hexagonal NaPt3Al (P6/mmm) / GGA-PBE / volume per atom: 17.6 Å³/atom
rutile SnO2 (P42/mnm), -0.8% biaxial strain in the (001) plane / rigid-ion Morse (force field) / strain energy: 1.950 meV per atom / ⟨σ∥⟩ (tension positive): -3.325 GPa
MoPt2-type VPt2 / GGA-PBE / formation enthalpy: -0.56 eV/atom; vs measured: formation enthalpy = -111.6 kJ/mol (direct synthesis calorimetry at 1473 K)
trigonal Mo2SSe2Te (P3m1), +0.8% biaxial strain in the (0001) plane / LDA / theoretical band gap Eg: 0.24 eV
orthorhombic SrCu2TiSe4 (Ama2) / PET-OMAD-S (machine-learned potential) / shear modulus (VRH average): 16.90 GPa / E_Hill: 44.69 GPa
trigonal CoCuAl (P3m1) / GGA-PBEsol / volume per atom: 11.9 Å³/atom
hexagonal La3Ag3Si2Ge (P-6), +0.5% biaxial strain in the (0001) plane / GGA-PBEsol / volume per atom: 22.2 Å³/atom
tetragonal TaMoC2 (P4/mmm), +1% uniaxial strain along [110] / AM05 / electronic DOS in a window of about ±0.2 eV centered on the Fermi energy: 0.446 states/eV per atom / strain energy: 2.246 meV per atom / uniaxial stress (tension positive): 6.957 GPa
zeta′-Au5Sn, +1% uniaxial strain along [11-20] / GGA-PBE / lattice parameter a: 5.180 angstrom / c-axis lattice parameter: 14.54 angstrom / density: 16.14 g/cm^3 / nearest-neighbor distance averaged over all atoms: 2.939 angstrom / smallest first-neighbour distance of tin: 2.978 angstrom / maximum first-shell bond length around tin: 3.025 angstrom; vs measured: unstrained Au5Sn (ζ', R32): density = 16300 kg/m³; unstrained Au5Sn (R32): a = 5.092, c = 14.333 Å (diffraction)
β-tridymite SiO2 (P63/mmc) / MACE-MPA-0 (machine-learned potential) / formation enthalpy: -2.97 eV/atom; vs measured: SiO2 (α-tridymite): formation enthalpy = -909.06 kJ/mol (298 K)
tetragonal ScAlN2 (P4/mmm) / LDA / softest optical mode frequency at q = 0 (negative if unstable): 201.7 cm^-1
trigonal SrGaGeH (P3m1), +2% biaxial strain in the (10-10) plane / r²SCAN / volume per atom: 19.9 Å³/atom
orthorhombic CrCoBr4 (Cmmm) / GGA-PBEsol / lattice parameter a: 8.325 angstrom / b-axis length: 8.568 angstrom / c-axis lattice parameter: 3.785 angstrom / density: 5.296 g/cm^3 / nearest-neighbor distance averaged over all atoms: 2.521 angstrom / smallest first-neighbour distance of cobalt: 2.501 angstrom
ilmenite-type zinc tin trioxide, +1.5% biaxial strain in the (0001) plane, other dimensions held / rigid-ion Morse (force field) / strain energy: 6.095 meV per atom / ⟨σ∥⟩ (tension positive): 5.551 GPa
antiperovskite MgCo3C (Pm-3m) / MACE-MPA-0 (machine-learned potential) / shear modulus (VRH average): 79.37 GPa / E_Hill: 205.5 GPa / elastic modulus C11: 301.4 GPa / elastic modulus C12: 99.39 GPa / elastic modulus C44: 67.49 GPa / ν (Hill average): 0.295
monoclinic Cs2O6IBr (Cm) / revPBE+D3(BJ) / theoretical minimum direct band gap: 2.696 eV